First-principles data

Bi3InO6 (Cmc2_1) / HSE06 / theoretical band gap: 3.2 eV
B8 aluminum phosphide, C interstitial defect (C_i) / r2SCAN / binding energy for single-C insertion: -2.32 eV / relaxation volume of one C interstitial: 16.3 Å^3 / net spin moment change of the simulation cell after inserting one carbon atom: 0.00 μB
La16Pd15SnSb32 (I-42m) / r2SCAN+rVV10 / compression modulus: 72 GPa
dolomite-type CaSn(BO3)2, (11-26) slab / r2SCAN / surface energy: 1.0 J/m2
rhombohedral LaFeO3 (R-3c) / r2SCAN+U / formation energy: -2.8 eV atom⁻¹; vs observed: LaFeO3 (Pnma): formation enthalpy = -1374 kJ/mol (298 K)
Mg2CdSe3 (Cc), Cl interstitial defect (Cl_i) / the study of a defect (r2SCAN+rVV10, against HSE06's band edges) / E_f(defect) at EF = (EV + EC)/2 for the most favorable chemical potentials: 2.06 eV / formation energy of the interstitial with the Fermi level at midgap, referenced to the pure element: 0.16 eV
BaSr2(PO4)2 (R3m) / HSE06 / theoretical lowest direct bandgap: 7.43 eV / theoretical band gap with SOC: 7.26 eV / D_calc: 4.70 g cm⁻³ / decomposition energy (negative if stable): 13 meV/atom
Ca3Ta2O8 (I4_1/a) / r2SCAN / V/N: 13 Å³/atom
CoPt8 (I4/mmm), (301) surface / r2SCAN / surface energy: 1.7 J/m2
NaInBr4 (P2_12_12_1) / r2SCAN+rVV10 / D_calc: 4.04 g cm⁻³ / decomposition energy (negative if stable): 35 meV/atom / E_coh per atom: 2.85 eV atom⁻¹
GdHfN2 (R-3m) / r2SCAN / V/N: 13 Å³/atom
inverse perovskite Sr3PbO / r2SCAN+rVV10 / net spin moment: 0.0 Bohr magnetons per atom